Crystal, Symmetry, Case, Method, Result, measured
Sc2TeSe, #187, +1.5% uniaxial strain parallel to [0001], DFT-HSE06, calculated band gap 0.00 eV, -
spinel MgGa2O4, -, -, DFT-r2SCAN, mean κ_lat (T = 300 K) 24.35 W m-1 K-1; average κL at 300 K (isotopically pure) 24.64 W m-1 K-1, "thermal conductivity 16.26 W/(m K) (spinel, single crystal, 298 K)"
c-BAs, -, -0.8% uniaxial strain parallel to [110], DFT-r2SCAN, average volume per atom 13.6 Å³ per atom, unstrained BAs (F-43m): volume 13.63 Å³/atom (diffraction)
HfPt2Ag, #123, -, DFT-PBEsol, direction-averaged resistivity scaling figure of merit (ρ0λ) 15.85 10⁻¹⁶ Ω m²; product of resistivity and electron mean free path in the ab plane 12.51 10⁻¹⁶ Ω m²; ρλ along the c-axis 34.04 10⁻¹⁶ Ω m²; isotropic Poisson ratio (VRH) 0.347, -